Calculated properties

V4Mo (R-3m, No. 166), at a pressure of 4 GPa
functional: GGA-PBEsol
cell volume per atom: 13 Å^3/atom

Zr2HfNbSe8 (C2/m)
functional: r2SCAN+rVV10
cell volume per atom: 24 Å^3/atom

GaSc2AlN4 (Pmmm, No. 47)
functional: r2SCAN+SOC
cell volume per atom: 10 Å^3/atom

CoNiSn4 (P4/mmm, No. 123)
functional: r2SCAN+rVV10
cell volume per atom: 19 Å^3/atom

RbO4Cl (I-42m)
functional: OFR2
cell volume per atom: 19 Å^3/atom
lab value: RbO4Cl (Pnma): volume 16.82 Å³/atom (diffraction)

MgCd3TeS3 (Cm)
functional: r²SCAN
cell volume per atom: 27 Å^3/atom

SrLaNi2Sb2 (P-3m1, No. 164)
functional: r2SCAN+rVV10
cell volume per atom: 24 Å^3/atom

GdGaO3 (R3c, No. 161)
functional: HSE
cell volume per atom: 11 Å^3/atom

MgHfNiZn (F-43m, No. 216)
functional: PET-OMat-S (machine-learned potential)
cell volume per atom: 16 Å^3/atom

In2Ga2NP2As (Pmm2)
functional: r²SCAN
cell volume per atom: 21 Å^3/atom

Hg2IrCu3 (R-3m)
functional: r²SCAN
cell volume per atom: 15 Å^3/atom

SrMgZn3 (I-4m2, No. 119)
functional: r²SCAN
cell volume per atom: 22 Å^3/atom

Mg2GeO4 (Imma, No. 74)
functional: GGA-PBEsol
cell volume per atom: 10 Å^3/atom
lab value: Mg2GeO4 (Fd-3m): volume 10.01 Å³/atom (diffraction)

Zn3Ag (Cmmm, No. 65)
functional: r2SCAN+SOC
cell volume per atom: 15 Å^3/atom

TaWRu3 (Cmcm, No. 63)
functional: LDA
cell volume per atom: 15 Å^3/atom

MoIr2 (Cmcm)
functional: SevenNet-l3i5 (machine-learned potential)
cell volume per atom: 15 Å^3/atom

Ca4HfGe3O12 (P-1, No. 2)
functional: MACE-MPA-0 (machine-learned potential)
cell volume per atom: 11 Å^3/atom

tetragonal YC2 (I4/mmm, No. 139), under uniaxial strain of -2% in the [110] direction
functional: GGA-PBEsol
cell volume per atom: 13 Å^3/atom
lab value: unstrained YC2 (I4/mmm): volume 13.95 Å³/atom (diffraction)

YCu2Pb (Fm-3m)
functional: r²SCAN
cell volume per atom: 19 Å^3/atom

TiNbZn4 (F-43m)
functional: HSE12
cell volume per atom: 15 Å^3/atom

Ti2Sn2Te3SSe4 (P1, No. 1)
functional: GGA-PBEsol
cell volume per atom: 30 Å^3/atom

Hg2Zn2STe3 (Pm, No. 6)
functional: PET-OMat-S (machine-learned potential)
cell volume per atom: 31 Å^3/atom

La3YIn4O12 (Pm)
functional: SevenNet-0 (machine-learned potential)
cell volume per atom: 14 Å^3/atom

LuScHfC2 (Imm2, No. 44)
functional: GAM
cell volume per atom: 16 Å^3/atom